Measurements on PtS2 (P-3m1) find a highest zone-centre phonon of 343 cm⁻¹ (film, Raman). We ran optB88-vdW on 1T-PtS2 (space group P-3m1) (remark: without LO-TO splitting) and found that its highest-frequency Γ mode without LO–TO splitting is 330 cm-1.
When hexagonal chromium(II) sulfide (CrS) (space group P63/mmc, hexagonal) is calculated with DFT-HSE06 (remark: not the ground state; without LO-TO splitting), the highest-frequency Γ mode without LO–TO splitting is 281 cm-1.
We ran DFT-HSE06 on orthorhombic Ca3YLu2Ir6 (space group Cmmm, orthorhombic) (remark: without LO-TO splitting) and found that its highest-frequency Γ mode without LO–TO splitting is 258 cm-1.
We ran DFT-r2SCAN on orthorhombic BaVN3 (space group Cmcm, orthorhombic) (under 16 GPa pressure) (remark: without LO-TO splitting) and found that its highest-frequency Γ mode without LO–TO splitting is 1258 cm-1.
When AgAsF4 (space group P4/mmm) is calculated with DFT-r2SCAN (remark: without LO-TO splitting), the highest-frequency Γ mode without LO–TO splitting is 408 cm-1.
When Al5PAs3Sb (space group R3m) is calculated with PET-OMat-S+D3(BJ) (machine-learned potential) (remark: without LO-TO splitting), the highest-frequency Γ mode without LO–TO splitting is 440 cm-1.
When HfZr2Ru3 (space group P4/mmm) (-3% uniaxial strain along [001]) is calculated with DFT-r2SCAN (remark: without LO-TO splitting), the highest-frequency Γ mode without LO–TO splitting is 279 cm-1.
We ran DFT-PBEsol on Mg2CdZnO4 (space group Cm) (+1% biaxial strain in the (001) plane) (remark: without LO-TO splitting) and found that its highest-frequency Γ mode without LO–TO splitting is 548 cm-1.